Calculations on rutile molybdenum dioxide (space group P4_2/mnm) with GGA-PBEsol yield a volume per atom of 11.2 Å³/atom. When it is measured, the volume is 11.02 Å³/atom (diffraction).

With GGA-PBEsol, we obtain for GaAlB2P4 (space group Pm) a volume per atom of 15.7 Å³/atom.

Calculations on In3BAs3Sb (space group Pm) with SOGGA yield a volume per atom of 25.3 Å³/atom.

Calculations on In3PAs2 (space group Cmc2_1) with r²SCAN yield a volume per atom of 27.5 Å³/atom.

With MACE-MPA-0 (machine-learned potential), we obtain for MgHg2S3 (space group Cc) a volume per atom of 25.7 Å³/atom.

With r²SCAN, we obtain for Nb2TiSiC4 (space group P3m1) a volume per atom of 12.9 Å³/atom.

Calculations on FeAlGe (space group P4/nmm) with r²SCAN yield a volume per atom of 14.1 Å³/atom.

With DFT-LDA, we obtain for cubic indium(III) nitride ((001) plane strained biaxially by -1.2%) a volume per atom of 14.9 Å³/atom. Measurements on unstrained InN (P63mc) find a volume of 15.39 Å³/atom (diffraction).

With GGA-PBEsol, we obtain for CdGa4Sb4Se (space group R3m) a volume per atom of 28.5 Å³/atom.

Calculations on LaCo2NiC (space group P4/mmm) with r2SCAN+rVV10 yield a volume per atom of 12.6 Å³/atom.

Calculations on Ca2IrNi (space group R3m) with r2SCAN+rVV10 yield a volume per atom of 26.5 Å³/atom.

With HSEsol, we obtain for MoAl (space group P4/mmm) a volume per atom of 14.8 Å³/atom.

Calculations on H3OBr (space group R3m) with HSE06+D3 yield a volume per atom of 13.7 Å³/atom.

Calculations on Cs2AgTaSe4 (space group Fddd) ([010] axis strained uniaxially by +1%) with r²SCAN yield a volume per atom of 36.4 Å³/atom.

Calculations on Si7C (space group P-4m2) with DFT-LDA yield a volume per atom of 16.9 Å³/atom.

Calculations on Co5Pt (space group Cmmm) with r2SCAN+rVV10 yield a volume per atom of 11.6 Å³/atom.

Calculations on ordered Sn0.25Si0.75 (space group R-3m) with r2SCANh yield a volume per atom of 23.4 Å³/atom.

With HSE, we obtain for Ag3SbO4 (space group P-43n) ([110] axis strained uniaxially by -1%) a volume per atom of 15.8 Å³/atom.

Calculations on Cu2In (space group Cmcm) with SOGGA11 yield a volume per atom of 16.4 Å³/atom.

Calculations on ScCu4Ga (space group F-43m) with GGA-PBEsol yield a volume per atom of 13.4 Å³/atom.

With TM, we obtain for IrGe (space group P2_13) (remark: doubtful: the cell isn't fully relaxed) a volume per atom of 14.3 Å³/atom. As measured, IrGe (Pnma) has a volume of 15.37 Å³/atom (diffraction).

Calculations on BaSr2CaO4 (space group Cmmm) (-2.4% biaxial strain in the (001) plane) with DFT-LDA yield a volume per atom of 16.0 Å³/atom.

With WC, we obtain for Sr2Si3Al5 (space group P-4m2) a volume per atom of 20.8 Å³/atom.

With r²SCAN, we obtain for Ga3P2Sb (space group Cm) a volume per atom of 22.9 Å³/atom.